DFT results

TaBiBa2O6 (space group C2/m) | HSE06@PBE | theoretical band gap Eg 3.72 eV; vs experimental value: TaBiBa2O6 (R-3): band gap = 3.2 eV (film, 40 nm, optical absorption)